First-principles data

C₃Nb₂Sn₃V₄ in C2/c, monoclinic by r²SCAN -> Nb 4d contribution to N(EF) in states per eV per Nb atom 0.57, V 3d contribution to N(EF) in states per eV per V atom 1.01, Sn 5s contribution to N(EF) in states per eV per Sn atom 0.032, Sn 5p contribution to N(EF) in states per eV per Sn atom 0.18, C 2p contribution to N(EF) in states per eV per C atom 0.074
BaBr₆Tc in C2/m, monoclinic by r2SCAN+rVV10 -> calculated smallest direct gap 1.58 eV
InOSc₂Y in P4/mmm, tetragonal by r²SCAN -> ε1 at 633 nm -3.0, ε2 at 633 nm 22
B₂EuS₄ in P2₁/c, monoclinic by r2SCAN+U -> average europium spin moment with its induced spin polarisation included 6.99 Bohr magnetons
Cl₆IrZn in C2, monoclinic by r2SCAN+rVV10 -> mean Bader charge on zinc atoms 1.21 e, mean Bader charge on iridium atoms 1.22 e, mean Bader charge on chlorine atoms -0.40 e
AgAu₄Ca₂Ge₃ in P-4m2, tetragonal by r²SCAN -> electronic density of states at the Fermi level N(EF) 0.35 per eV per atom
AlC₂SnTi₄ in P-6m2, hexagonal by r²SCAN -> plasma frequency 3.82 eV, rms electron group velocity at EF 4.79 ×10⁵ m/s, ρ0λ product 16.6 ×10⁻¹⁶ Ω m², lowest plasma frequency ωp 2.79 eV, maximum Drude plasma frequency 4.24 eV, ρ × λ (best axis) 13.4 ×10⁻¹⁶ Ω m²
Mg₈Zr in I4/mmm, tetragonal by r²SCAN -> average Bader volume of Mg 17.0 Å³, average Bader volume of Zr 64.3 Å³
Au₂PdSb₄ in C2/m, monoclinic by r²SCAN -> formation enthalpy -0.14 eV atom⁻¹
Co₃FeZr₄ in I4/mmm, tetragonal by r²SCAN -> bulk modulus K 131 GPa
F₈Sn₂V in C2/m, monoclinic by r2SCAN+U+rVV10 -> hole effective mass parallel to the layers 3.6 m_e, hole DOS mass mdh 2.9 m_e, Nv at 300 K 1.2e+20 cm^-3, E(VB) − E(VB−1) in the spin channel of the valence-band maximum 0.52 eV, energy separation between the spin-up and spin-down valence-band maxima 0.32 eV
F₈Li₂SrU in I-4, tetragonal by r2SCAN+U -> zz component of the Sr electric-field-gradient tensor in its principal axis system -3.04 ×10²¹ V/m², (Vxx − Vyy)/Vzz at the Sr site 0.06, modulus of the strontium nuclear quadrupole coupling e²Qq/h 22.4 MHz, Sr NQR frequency ν_NQR (highest line) 3.73 MHz
Ca₃GeSi₃Sr in Pmm2, orthorhombic by r²SCAN -> bulk modulus K 52 GPa
Al₂I₈Mg in C2/m, monoclinic by r2SCAN+rVV10 shifted to the HSE06 gap -> refractive index along the b axis at 589 nm 2.02, refractive index at 589 nm in a direction 22° from the a axis 2.08, principal refractive index at 589 nm (axis inclined 20° to c) 2.09
F₅O₇V₄ in P1, triclinic by r2SCAN+U shifted to the HSE06 gap -> calculated absorption edge offset above Eg 0.01 eV, threshold energy for direct absorption of 10 per micrometer 2.58 eV, α_direct at λ = 589 nm 0.00 per μm, ideal PCE at 0.5 μm absorber thickness (direct transitions only) 11.1 %
Ba₃Cl₂O₅Y₂ in I4/mmm, tetragonal by r²SCAN -> zz component of the Y electric-field-gradient tensor in its principal axis system 12.2 ×10²¹ V/m², (Vxx − Vyy)/Vzz at the Y site 0.00, zz component of the Cl electric-field-gradient tensor in its principal axis system 1.08 ×10²¹ V/m², (Vxx − Vyy)/Vzz at the Cl site 0.00, modulus of the chlorine nuclear quadrupole coupling e²Qq/h 2.13 MHz, Cl NQR frequency ν_NQR (highest line) 1.06 MHz
BaRuRhAs2 in I-4m2, 99Ru Mössbauer spectrum by r²SCAN -> Ru IS vs. Ru metal -0.52 mm/s, Mössbauer quadrupole coupling of ruthenium 0.05 mm/s, zz component of the Ru electric-field-gradient tensor in its principal axis system 0.59 ×10²¹ V/m², (Vxx − Vyy)/Vzz at the Ru site 0.00
F₆IrLiNa in P-31c, trigonal by r2SCAN shifted to the HSE06 gap -> calculated absorption edge offset above Eg 0.08 eV, threshold energy for direct absorption of 10 per micrometer 5.43 eV, α_direct at λ = 589 nm 0.00 per μm, ideal PCE at 0.5 μm absorber thickness (direct transitions only) 5.9 %
CuHf₂Ti in P4/mmm, tetragonal by r²SCAN -> DOS at the Fermi level (SOC included) 0.66 per eV per atom, atomization energy per atom with SOC 5.21 eV atom⁻¹
C₄K₂N₄PdS₄ in P2₁/c, monoclinic by r²SCAN -> cell volume per atom 20.4 Å3/atom; vs lab value: volume 19.96 Å³/atom (200 K, diffraction)
Mn₂O₈V₃ in C2/m, monoclinic by r2SCAN+U shifted to the HSE06 gap -> calculated absorption edge offset above Eg 0.15 eV, threshold energy for direct absorption of 10 per micrometer 2.74 eV, α_direct at λ = 589 nm 0.00 per μm, ideal PCE at 0.5 μm absorber thickness (direct transitions only) 12.9 %
BaF₃ in R-3m, rhombohedral by r²SCAN -> electron effective mass m* 21.00 m_e
Ir₃RuSc₄ in I4/mmm, tetragonal by r²SCAN -> Sc 3d orbital occupancy per atom 1.9, occupied Sc 3d band center relative to the Fermi level -2.45 eV, Ru 4d orbital occupancy per atom 7.5, occupied Ru 4d band center relative to the Fermi level -1.83 eV, Ir 5d orbital occupancy per atom 8.1, occupied Ir 5d band center relative to the Fermi level -2.77 eV
C17H11ClO2 in P21 by r2SCAN+rVV10 shifted to the HSE06 gap -> refractive index at 589 nm in a direction 20° from the a axis 1.83, refractive index along the b axis at 589 nm 1.87, principal refractive index at 589 nm (axis inclined 20° to c) 2.23